Computed values

At the revPBE level, Ni2VGa in Fm-3m shows a volume of 12.4 Å³/atom. When it is measured, the volume is 12.23 Å³/atom (diffraction).
At the revTPSS level, β-MgMoO4 in C2/m shows a lattice constant a of 10.339 Å, a lattice constant b of 9.318 Å, a lattice constant c of 7.090 Å and a cell angle β of 107.24 degrees.
At the HSE06 hybrid DFT level, rhombohedral potassium iodate shows a lattice constant a of 6.283 Å and a lattice constant c of 8.097 Å.
At the vdW-DF3-opt2 level, Sr-åkermanite (Sr2MgSi2O7) in P-421m shows a calculated least direct gap of 4.79 eV.